Simulation summary

1. rock-salt ZrN (Fm-3m): PET-OMAD-S (machine-learned potential) arithmetic mean of the Voigt and Reuss shear moduli 134.1 GPa, isotropic Young's modulus in the Voigt–Reuss–Hill (VRH) scheme 339.1 GPa, second-order elastic constant C$_{11}$ 530.4 GPa, second-order elastic constant C$_{12}$ 94.75 GPa, second-order elastic constant C$_{44}$ 95.86 GPa, ν (Hill average) 0.265 [observed: shear modulus = 153 GPa (rock salt, average shear modulus), Young's modulus = 510 GPa (fcc), C11 = 471 GPa (295 K, neutron scattering), C12 = 88 GPa (295 K, neutron scattering), C44 = 138 GPa (295 K, neutron scattering), Poisson's ratio = 0.26]
2. ZrSiTe (P4/nmm), (100) surface plane, 3.7 Å film: DFT (PBEsol) vacuum work function 4.60 eV
3. hafnium niobium aluminum carbide (HfNbAlC) (P$\bar{3}$m1), neutral aluminum vacancy defect (VAl), 32-atom cell, from the pure elements: PET-OMAD-S (machine-learned potential) E$_{f}$ 2.58 eV
4. scandium indium oxide (ScInO$_{3}$) (R$\bar{3}$): DFT (PBEsol) (remark: doubtful: it includes the strain energy of another functional's geometry) enthalpy of formation -2.62 eV per atom